Calculated properties

rev-vdW-DF2 gives tungsten selenide (WSe2) in P-6m2, no. 187 ((0001) in-plane biaxial strain of +1.5%) a harmonic mean of the directional hole effective masses of 0.895 mₑ, a strain energy per atom of 6.141 meV per atom and a direction-averaged in-plane stress σip (positive for tension) of 3.086 GPa. Experimentally, WSe2 (monolayer, P63/mmc) has a hole mass of 0.45 m_e (monolayer, temperature dependence of Shubnikov-de Haas oscillation amplitude).
PET-OMat-S (machine-learned potential) predicts that intermetallic TiTaMoCo in Imm2, no. 44 has a lowest zone-center optical phonon frequency (negative if imaginary) of 128.4 cm^-1.
TPSSh gives hexaiodobenzene (C6I6) ((001) in-plane biaxial strain of -0.75%) a computed VBM–CBM gap of 1.89 eV.
HSE06 gives zinc oxide (ZnO) in R3m, no. 160 ((10-10) in-plane biaxial strain of -1%) a cell length c of 31.29 angstrom, a ρ_calc of 5.670 g/cc, a mean nearest-neighbour distance of 1.977 angstrom, a shortest center-to-vertex distance in the Zn coordination polyhedron of 1.977 angstrom, a d_max from Zn to its first coordination shell of 1.984 angstrom and a lattice strain perpendicular to the (10-10) planes of 1.070 %. In experiments on unstrained ZnO (P63mc), the density is 5.6 g/cm³ (pigment).
PET-MAD-S 1.6 (machine-learned potential) gives hafnium platinum selenide (Hf3PtSe8) in P-3m1, no. 164 (remark: doubtful: it includes the strain energy of another functional's geometry) an enthalpy of formation of -1.27 eV atom⁻¹.
r2SCAN gives La3CP in Cmcm a ρ_calc of 6.149 g/cc, a mean nearest-neighbour distance of 2.746 angstrom, a lattice parameter a of 4.013 angstrom, a unit-cell parameter b of 12.04 angstrom, a cell length c of 10.28 angstrom and an average La-site bond length (2 nearest neighbors) of 2.658 angstrom.
HSE06 predicts that HfZnCuLiS4 in P222, no. 16 (+2% strain applied along the [010] axis) has a computed VBM–CBM gap of 2.50 eV.
MACE-MPA-0 (machine-learned potential) predicts that tin magnesium oxide (SnMg4O5) in I4/mmm, no. 139 has an average volume per atom of 11.6 Å³ per atom.
TASK predicts that B7NP3As3 in R3m has a computed VBM–CBM gap of 0.24 eV.
PBEsol predicts that tin mercury zinc sulfide (Sn2HgZnS4) in R3m, no. 160 has an enthalpy of formation of -0.31 eV atom⁻¹.
MACE-MPA-0 (machine-learned potential) predicts that barium niobium oxide (Ba3NbO5) in Immm, no. 71 has a lowest zone-center optical phonon frequency (negative if imaginary) of -44.51 cm^-1.
PET-OMat-S (machine-learned potential) gives Hg3Pb2Se2Te3 in C2/m, no. 12 an enthalpy of formation of -0.18 eV atom⁻¹.
PBEsol gives intermetallic Ag4NiIn3 in P2/m, no. 10 a DOS within ~0.2 eV of EF of 0.325 states/eV per atom.
MACE-MPA-0 (machine-learned potential) predicts that potassium scandium niobium oxide (KSc2NbO6) in R3, no. 146 has a lowest zone-center optical phonon frequency (negative if imaginary) of 121.0 cm^-1.
r2SCAN gives In2Ir2Rh4BC in I4/mmm, no. 139 (using the Rh4Ni2In2BC cell parameters) a DOS within ~0.2 eV of EF of 0.462 states/eV per atom.
PBEsol gives sodium tantalum vanadium sulfide (Na2TaVS4) in P-62m, no. 189 an E_onset (α = 10 μm⁻¹) of 1.301 eV, a reflectance R at λ = 589 nm of 39.13 %, an index of refraction at 589 nm of 2.799, an index of refraction at 193 nm of 2.043 and an extinction coefficient at 193 nm of 1.781.
PBEsol predicts that intermetallic TaMoRh8 in Cmmm, no. 65 ((001) in-plane biaxial strain of -1%) has an average volume per atom of 13.9 Å³ per atom.
HSE06+BSE gives sodium zinc bromide (Na2ZnBr4) in Cmmm, no. 65 ((001) in-plane biaxial strain of -1%) an Eb (lowest direct exciton) of 0.905 eV, a photon energy of the first optically allowed exciton resonance of 3.838 eV and a refractive index n at 589 nm with electron-hole interaction of 1.990.
HSE06 gives MgIr2Sn2 in P-3m1 (remark: without LO-TO splitting) a highest Γ-point phonon frequency of 303 cm^-1.
PBEsol gives indium zinc tin selenide (In2ZnSnSe4) in I-42m, no. 121 (remark: without LO-TO splitting) a highest Γ-point phonon frequency of 241 cm^-1.
AM05 gives Pt4Zr3Sb2As2 in I-42m, no. 121 (remark: doubtful: it includes the strain energy of another functional's geometry) an enthalpy of formation of -0.76 eV atom⁻¹.
r2SCAN+D3(BJ) predicts that B2S2O9 in C2, no. 5 has an effective mass of electrons of 0.64 mₑ.
r2SCAN gives ordered In0.6Sc0.4N in C2/m, no. 12 a harmonic mean of the directional hole effective masses of 0.462 mₑ.
r2SCAN gives barium calcium zirconium oxide (BaCaZr2O6) in P4/mmm, no. 123 a ρ_calc of 5.255 g/cc, a mean nearest-neighbour distance of 2.250 angstrom, a lattice parameter a of 5.887 angstrom, a cell length c of 4.157 angstrom and an average Zr-site bond length (6 nearest neighbors) of 2.080 angstrom.